Computed values

When TiMoN2 (#164) is calculated with PBE, the density is 7.175 g/cm³, the mean distance to the nearest neighbour is 2.147 Å, the lattice constant a is 2.876 Å and the lattice constant c is 22.20 Å.
When RuGa (Pnma) is calculated with r2SCAN, the density is 9.648 g/cm³, the mean distance to the nearest neighbour is 2.519 Å, the lattice constant a is 6.077 Å, the lattice constant b is 2.980 Å, the lattice constant c is 6.494 Å and the mean distance from the Ru site to its 10 nearest neighbours is 2.679 Å.
Measurements on ScYO3 (perovskite, Pnma) find a density of 4.931 g/cm³ (from unit-cell volume). We ran PBE on ScYO3 (#156) and found that its density is 4.794 g/cm³, its mean distance to the nearest neighbour is 2.172 Å, its lattice constant a is 3.543 Å, its lattice constant c is 5.795 Å and its mean distance from the Sc site to its 7 nearest neighbours is 2.298 Å.
We ran PBEsol on Ga3P2As (#44) and found that its density is 4.583 g/cm³, its mean distance to the nearest neighbour is 2.367 Å, its lattice constant a is 3.898 Å, its lattice constant b is 11.69 Å, its lattice constant c is 5.505 Å and its mean distance from the Ga site to its 4 nearest neighbours is 2.386 Å.
We ran PBE on HfSiC2 (P-4m2) and found that its density is 7.182 g/cm³, its mean distance to the nearest neighbour is 2.009 Å, its lattice constant a is 3.321 Å, its lattice constant c is 4.835 Å and its mean distance from the Hf site to its 4 nearest neighbours is 2.155 Å.
We ran PBE+D3(BJ) on W3SnSSe7 (P3m1) and found that its density is 8.434 g/cm³, its mean distance to the nearest neighbour is 2.586 Å, its lattice constant a is 3.304 Å, its lattice constant c is 26.13 Å and its mean distance from the Sn site to its 6 nearest neighbours is 2.795 Å.
When MnFe3 (#123) is calculated with PBEsol, the density is 8.593 g/cm³, the mean distance to the nearest neighbour is 2.406 Å, the lattice constant a is 2.766 Å, the lattice constant c is 5.618 Å and the shortest distance from Fe to another atom is 2.403 Å.
When Hf3Zn (#25) is calculated with PBEsol, the density is 12.70 g/cm³, the mean distance to the nearest neighbour is 2.964 Å, the lattice constant a is 3.030 Å, the lattice constant b is 4.964 Å, the lattice constant c is 5.222 Å and the mean distance from the Hf site to its 12 nearest neighbours is 3.030 Å.
When RuCoAl2 (#123) is calculated with PBEsol, the density is 7.224 g/cm³, the mean distance to the nearest neighbour is 2.505 Å, the lattice constant a is 2.913 Å, the lattice constant c is 5.795 Å and the mean distance from the Co site to its 8 nearest neighbours is 2.492 Å.
We ran PBEsol on ordered W0.5Mo0.5S3 (#99) and found that its density is 3.391 g/cm³, its mean distance to the nearest neighbour is 2.206 Å, its lattice constant a is 6.295 Å, its lattice constant c is 5.835 Å and its mean distance from the S site to its first shell of neighbours is 2.265 Å.
We ran PBE+D3(BJ) on PbWN2Se2 (#99) and found that its density is 8.111 g/cm³, its mean distance to the nearest neighbour is 2.287 Å, its lattice constant a is 3.909 Å, its lattice constant c is 7.733 Å and its mean distance from the Pb site to its 4 nearest neighbours is 2.473 Å.
Experimentally, LaNi2B2C (I4/mmm) has a = 3.801 Å (298 K). We ran PBE on lanthanum nickel borocarbide (#139) and found that its density is 6.819 g/cm³, its mean distance to the nearest neighbour is 1.903 Å, its lattice constant a is 3.794 Å, its lattice constant c is 9.807 Å and its mean distance from the La site to its 4 nearest neighbours is 2.683 Å.
When ordered Cd0.5Zn0.5SnO2 (#99) is calculated with PBE+D3(BJ), the density is 6.502 g/cm³, the mean distance to the nearest neighbour is 2.159 Å, the lattice constant a is 3.953 Å, the lattice constant c is 7.831 Å and the mean distance from the Cd site to its 4 nearest neighbours is 2.235 Å.
When HfGe2SiO8 (#25) is calculated with PBE+D3(BJ), the density is 6.081 g/cm³, the mean distance to the nearest neighbour is 1.845 Å, the lattice constant a is 2.962 Å, the lattice constant b is 3.610 Å, the lattice constant c is 12.26 Å and the mean distance from the Si site to its 4 nearest neighbours is 1.799 Å.
When Al3As2P (#36) is calculated with PBEsol, the density is 3.284 g/cm³, the mean distance to the nearest neighbour is 2.399 Å, the lattice constant a is 11.88 Å, the lattice constant b is 6.856 Å, the lattice constant c is 6.502 Å and the mean distance from the As site to its 4 nearest neighbours is 2.457 Å.
When SrMnSb2 (#119) (under 8 GPa pressure) is calculated with r2SCAN, the density is 6.521 g/cm³, the mean distance to the nearest neighbour is 2.914 Å and the mean distance from the Sr site to its 12 nearest neighbours is 3.389 Å.
When MnPt2Ni9 (#65) is calculated with PBE, the density is 11.27 g/cm³, the mean distance to the nearest neighbour is 2.531 Å, the lattice constant a is 5.131 Å, the lattice constant b is 15.40 Å, the lattice constant c is 3.631 Å and the mean distance from the Mn site to its 12 nearest neighbours is 2.539 Å.
When Ca2NbSnO6 (#87) is calculated with r2SCAN, the density is 5.061 g/cm³, the mean distance to the nearest neighbour is 2.112 Å, the lattice constant a is 5.609 Å, the lattice constant c is 8.087 Å and the mean distance from the Ca site to its 12 nearest neighbours is 2.845 Å.
We ran PBE on YScGaN3 (#107) and found that its density is 5.453 g/cm³, its mean distance to the nearest neighbour is 2.150 Å, its lattice constant a is 3.242 Å, its lattice constant c is 14.23 Å and its mean distance from the Ga site to its 6 nearest neighbours is 2.341 Å.
We ran r2SCAN on W2GeSiO8 (C2/m) and found that its density is 8.410 g/cm³, its mean distance to the nearest neighbour is 1.837 Å, its lattice constant a is 9.263 Å, its lattice constant b is 5.478 Å, its lattice constant c is 4.646 Å and its β of the conventional cell is 92.40 °.
When Ti (P63/mmc) is measured, the density is 4540 kg/m³, or 4.54 g/cm³ (at STP) and a = 2.95, c = 4.72 Å. When alpha-Ti (P63/mmc) is calculated with PBE, the density is 4.568 g/cm³, the mean distance to the nearest neighbour is 2.880 Å, the lattice constant a is 2.938 Å, the lattice constant c is 4.654 Å and the shortest distance from Ti to another atom is 2.880 Å.
When AgCu2Cl3 (I-4m2) is calculated with PBEsol, the density is 4.604 g/cm³, the mean distance to the nearest neighbour is 2.335 Å, the lattice constant a is 3.770 Å, the lattice constant c is 17.32 Å and the mean distance from the Cl site to its 4 nearest neighbours is 2.379 Å.
Experimentally, Pt3Sn (Pm-3m) has a = 3.99 Å (cP4). When Cu3Au-type Pt3Sn is calculated with PBE, the density is 17.46 g/cm³, the mean distance to the nearest neighbour is 2.871 Å, the lattice constant a is 4.060 Å and the mean distance from the Sn site to its 12 nearest neighbours is 2.871 Å.
We ran PBEsol on InLiO (P-42m) and found that its density is 4.663 g/cm³, its mean distance to the nearest neighbour is 1.992 Å, its lattice constant a is 4.799 Å, its lattice constant c is 8.521 Å and its mean distance from the Li site to its 2 nearest neighbours is 1.846 Å.
We ran PBEsol on HfGe3O8 (Amm2) and found that its density is 7.004 g/cm³, its mean distance to the nearest neighbour is 1.852 Å, its lattice constant a is 3.627 Å, its lattice constant b is 6.134 Å, its lattice constant c is 11.17 Å and its mean distance from the Ge site to its 4 nearest neighbours is 1.867 Å.
In the lab, Li3Cu2SbO6 (C2/m) shows a = 5.471, b = 8.721, c = 5.387 Å (powder XRD, on the paper's own axes). When Li3Cu2SbO6 (C2/m) is calculated with LDA, the density is 5.427 g/cm³, the mean distance to the nearest neighbour is 1.987 Å, the lattice constant a is 5.434 Å, the lattice constant b is 8.627 Å, the lattice constant c is 5.279 Å and the β of the conventional cell is 115.3 °.
When WVO4 (#65) is calculated with PBE, the density is 7.598 g/cm³, the mean distance to the nearest neighbour is 1.968 Å, the lattice constant a is 6.646 Å, the lattice constant b is 6.855 Å, the lattice constant c is 2.866 Å and the mean distance from the V site to its 6 nearest neighbours is 1.998 Å.
When RuNi2Cd (#225) is calculated with PBEsol, the density is 10.34 g/cm³, the mean distance to the nearest neighbour is 2.584 Å, the lattice constant a is 5.967 Å and the mean distance from the Cd site to its 8 nearest neighbours is 2.584 Å.
When B2Al3AsSb4 (#44) is calculated with PBE, the density is 4.577 g/cm³, the mean distance to the nearest neighbour is 2.449 Å, the lattice constant a is 4.034 Å, the lattice constant b is 4.037 Å, the lattice constant c is 29.61 Å and the mean distance from the B site to its 4 nearest neighbours is 2.362 Å.
We ran PBE on Fe2Ni (#227) and found that its density is 8.054 g/cm³, its lattice constant a is 6.550 Å and its shortest distance from Ni to another atom is 2.716 Å.
When RuNiGe (#194) is calculated with PBEsol, the density is 10.11 g/cm³, the mean distance to the nearest neighbour is 2.450 Å, the lattice constant a is 4.176 Å, the lattice constant c is 5.053 Å and the mean distance from the Ru site to its 11 nearest neighbours is 2.602 Å.
We ran PBEsol on InAlP2 (R-3m) and found that its density is 4.668 g/cm³, its mean distance to the nearest neighbour is 2.581 Å, its lattice constant a is 3.716 Å, its lattice constant c is 18.18 Å and its mean distance from the P site to its 6 nearest neighbours is 2.630 Å.